Simulation summary

Calculations on YScF6 in Fm-3m with PET-MAD-S 1.6 (machine-learned potential) yield a cell volume per atom of 18.4 A^3/atom.

Calculations on wurtzite ZnTe in P63mc with DFT (PBEsol) yield a cell volume per atom of 28.0 A^3/atom. Experimentally, it has a volume of 27.59 Å³/atom (diffraction).

With DFT (PBEsol), we obtain for Sn₂GeCSi₈ in Cm a cell volume per atom of 21.7 A^3/atom.

Calculations on black arsenic with DFT-LDA yield a cell volume per atom of 21.8 A^3/atom. Measurements on As (Cmce) find a volume of 22.13 Å³/atom (diffraction).

Calculations on L12 Ag₃Au in Pm3̄m with PET-OMAD-S (machine-learned potential) yield a cell volume per atom of 16.6 A^3/atom.

With PET-OMAD-S (machine-learned potential), we obtain for wurtzite boron monophosphide in P6₃mc a cell volume per atom of 11.6 A^3/atom. Measurements on BP (F-43m) find a volume of 11.68 Å³/atom (diffraction).

Calculations on Al₆N₃As₂P in P31m with DFT-LDA yield a cell volume per atom of 15.2 A^3/atom.

With PBE+D3, we obtain for Li2ZnGe2O6 in P2 a cell volume per atom of 14.6 A^3/atom.

With r2SCAN+D3(BJ)-ATM, we obtain for Sc₄InN₅ in I4/mmm a cell volume per atom of 11.6 A^3/atom.

With GFN1-xTB (tight binding), we obtain for 3C-carborundum in F4̄3m a cell volume per atom of 11.3 A^3/atom. Experiment gives it a volume of 10.35 Å³/atom (diffraction).

Calculations on TiZrO₄ in P2₁/c with SevenNet-0 (machine-learned potential) yield a cell volume per atom of 12.0 A^3/atom.

Calculations on NiCo₂Si₆ in Immm with PET-MAD-S 1.6 (machine-learned potential) yield a cell volume per atom of 12.6 A^3/atom.

Calculations on TlIn₂SbS₄ in I4̄2m with PET-MAD-S 1.6 (machine-learned potential) yield a cell volume per atom of 27.9 A^3/atom.

Calculations on CuBiOTe in P4/nmm with PET-OMAD-S (machine-learned potential) yield a cell volume per atom of 19.1 A^3/atom.

With SevenNet-l3i5 (machine-learned potential), we obtain for LiMg₂Pt in Fm3̄m a cell volume per atom of 16.7 A^3/atom.

With MACE-MPA-0 (machine-learned potential), we obtain for Ge₃SnSi₂N₈ in Pm a cell volume per atom of 12.6 A^3/atom.